KBaSb [P-62m, No. 189] by a calculation of effective masses (r²SCAN on HSE06's structure, without spin-orbit coupling) => minimum eigenvalue of the hole effective-mass tensor 0.195 mₑ, largest principal effective mass of holes 2.538 mₑ, vertical energy spacing from the valence band edge to the next band below 0.30 eV, max(me*, mh*) over all directions 2.54 mₑ
HfTaCN [R3m, No. 160] by r2SCAN meta-GGA => phonon-limited resistivity along the most conductive direction at 300 K 20.45 uOhm cm
Bi2MgTeO6 [R-3] by r2SCAN meta-GGA (remark: without LO-TO splitting) => highest Γ-point phonon frequency 588 1/cm
Pb3TeSe2 [P-3m1, No. 164] by r²SCAN+rVV10 => static εr 228
NaLiMg2As2 [P63mc, No. 186] by r²SCAN+rVV10 => cell volume per atom 20 Å^3/atom
InCrO3 [R-3, No. 148] by r²SCAN+U+rVV10 => crystallographic density Dx 6.41 g/cm^3, formation energy ΔEcp relative to the most competing phases 40 meV atom⁻¹
Zr2Sb [I4/mmm, No. 139] by PBEsol with the coupling to phonons => Sommerfeld constant γ 9.48 mJ/(mol K²)
NdCo2Ru2B4 [P-4, No. 81] by r²SCAN+rVV10 => cell volume per atom 11 Å^3/atom
KBaGeP2 [Fmmm] by mBJ => computed TB-mBJ direct–fundamental bandgap difference ΔEg 0.03 eV
PtO2 [Pnnm] by r2SCAN meta-GGA => crystallographic density Dx 10.84 g/cm^3, formation energy ΔEcp relative to the most competing phases 35 meV atom⁻¹, atomisation energy per atom 4.38 eV atom⁻¹ [lab value: PtO2 (P-3m1): density = 10.2 g/cm³]
germania [P-31m, No. 162] by HSE06 hybrid DFT => computed energy band gap 3.2 eV [lab value: GeO2 (rutile, P42/mnm): band gap = 4.68 eV (10 K, optical absorption)]
KTlCl2 [Fm-3m, No. 225] by r²SCAN, of the electrons alone, at long wavelengths => optical refractive index 1.882, optical anisotropy Δn 0.000
LuTiO3I [C2/m, No. 12] by optB86b-vdW => formation energy -3.0 eV atom⁻¹
KNN [Imm2, No. 44] by r2SCAN meta-GGA => crystallographic density Dx 4.48 g/cm^3, formation energy ΔEcp relative to the most competing phases 14 meV atom⁻¹, atomisation energy per atom 5.93 eV atom⁻¹ [lab value: Na0.5K0.5NbO3 (alloy, Amm2): density = 4.46 g/cm³ (ceramic, hot pressed, 98.9% dense)]
RaNiO3 [P63/mmc], temperature: 300 by r²SCAN+U => relative weight of four-phonon processes in the scattering of heat-conducting phonons at 300 K (r2SCAN+U Boltzmann transport) 13 %, r2SCAN+U BTE phonon MFP at 50% thermal conductivity accumulation at 300 K 39.2 nm
CaPb2Cl6 [Immm, No. 71] by r²SCAN+rVV10 => lowest optical phonon frequency 37 1/cm, maximum vibrational wavenumber 238 1/cm
KNa2Cu3P2 [R-3m, No. 166] by r²SCAN+rVV10 => formation energy -0.4 eV atom⁻¹
rubidium periodate [I41/a, No. 88] by r2SCAN meta-GGA => cell volume per atom 19 Å^3/atom [lab value: volume = 19.04 Å³/atom (diffraction)]
Ba3W2O9 [Cm, No. 8] by r2SCAN meta-GGA => cell volume per atom 14 Å^3/atom [lab value: Ba3W2O9 (R-3c): volume = 14.77 Å³/atom (diffraction)]
LaAu3 [Pmmn, No. 59] by r²SCAN+rVV10 => crystallographic density Dx 13.77 g/cm^3, atomisation energy per atom 4.63 eV atom⁻¹, N(EF) 0.271 per eV per atom
S4O11 [P1, No. 1] by r²SCAN+rVV10 => magnetic moment per atom 0.0 Bohr magnetons per atom
YNiIr3Zn [P-6m2, No. 187] by r2SCAN meta-GGA => pressure coefficient of the highest zone-center phonon frequency 3.05 cm⁻¹ per GPa, mode Grüneisen parameter of the highest-frequency zone-center phonon 2.12, pressure coefficient of the highest-frequency Raman mode 2.82 cm⁻¹ per GPa, minimum Grüneisen parameter of zone-center modes above 50 cm⁻¹ 1.86, bulk modulus from hydrostatic compression 208 GPa
K3H5P4O14 [C2/c, No. 15] by r2SCAN meta-GGA => magnetic moment per atom 0.0 Bohr magnetons per atom
H2O [I41md], gap: G0W0 by the Bethe-Salpeter equation (on r²SCAN's bands) => Bethe-Salpeter binding energy Eb of the first singlet exciton 2.103 eV, energy separation from S1 to the first bright excitonic state 0.000 meV, total oscillator strength per unit volume of the lowest-energy bright exciton 4.21 per nm³